Simulation summary

F6NNbO2 (#12), external pressure of 1 GPa
functional: rev-vdW-DF2
calculated Eg (direct): 3.587 eV

SrCuSeF (P4/nmm), -1.5% biaxial strain in the (001) plane
functional: HSE06
calculated Eg (direct): 2.566 eV
median of the energy distribution of optical transitions: 7.178 eV
observed: SrCuSeF (P4/nmm): band gap = 2.8 eV (film, UV-vis-NIR optical transmission)

B2Ga5InP8 (#160), uniaxial [0001] strain of -1.6%
functional: r2SCAN
calculated Eg (direct): 0.232 eV

GeO6PbTi2 (#225), external pressure of 8 GPa
functional: evGW@r2SCAN
calculated Eg (direct): 3.493 eV

Cl6KRbSn (#82)
functional: RS-DDH+SOC
calculated Eg (direct): 5.570 eV

C22H12S2 (#4)
functional: HSE06+D3(BJ)
calculated Eg (direct): 2.108 eV
harmonic average of the effective mass of holes over crystal directions: 1.623 m₀

C2H12Ga2N2 (#14), external pressure of 1.5 GPa
functional: HSE12s
calculated Eg (direct): 6.030 eV

orthorhombic copper cadmium germanium sulfide, under biaxial strain of -1% in the (010) plane
functional: HSE06
calculated Eg (direct): 1.836 eV
strain energy per atom: 1.474 meV per atom
average in-plane normal stress (+ tensile, − compressive): -1.289 GPa
observed: unstrained Cu2CdGeS4 (Pmn21): band gap = 2.04 eV (powder, external quantum efficiency edge)

Sr5Bi2OTe (P4/mmm), at 3 GPa
functional: rMS-RPBEl
calculated Eg (direct): 0.858 eV

Hf2Pb3S7 (#139)
functional: r2SCANh
calculated Eg (direct): 2.132 eV

I2MgO2Sr2 (#12), under biaxial strain of +2% in the (001) plane
functional: DD-r2SCANH
calculated Eg (direct): 5.619 eV

O4STe (#15), external pressure of 2 GPa
functional: rev-vdW-DF2
calculated Eg (direct): 2.564 eV

Br2CdI4InRb (#5), under biaxial strain of +0.75% in the (001) plane
functional: PBEsol
calculated Eg (direct): 2.039 eV

Ba3MgS9Ta2 (#164)
functional: r2SCANh
calculated Eg (direct): 1.458 eV

AgF6Rb2Y (#225)
functional: B3LYP
calculated Eg (direct): 5.315 eV
median of the energy distribution of optical transitions: 16.24 eV

Sr2HfPbO6 (R3)
functional: QSGW
calculated Eg (direct): 5.451 eV

C8H12N4 (#2)
functional: vdW-DF-cx
calculated Eg (direct): 3.042 eV

Ge4Se5Sn (#12), [100] axis strained by +1%, remaining dimensions unchanged
functional: GAM
calculated Eg (direct): 0.339 eV

As5O14Sb3 (#2)
functional: r2SCAN0
calculated Eg (direct): 4.538 eV

Na3PS4 (Pmn21), on the lattice of Na3PSe4
functional: PBEsol+D3(BJ)
calculated Eg (direct): 2.501 eV
observed: unstrained Na3PS4 (P-421c): band gap = 4.05 eV (powder, UV-vis diffuse reflectance)

Br3F (#36), external pressure of 6 GPa
functional: HSE06+D3
calculated Eg (direct): 2.800 eV
harmonic average of the effective mass of holes over crystal directions: 1.341 m₀

OSeSn (#144)
functional: DD-r2SCANH
calculated Eg (direct): 2.778 eV

Al2SSe2 (#71)
functional: PBEsol
remark: doubtful: the gap is so narrow that the bands may be crossed or inverted
calculated Eg (direct): 0.912 eV

LaTaO4 (Cmc21), +3% uniaxial strain along [100]
functional: HSE06
calculated Eg (direct): 4.740 eV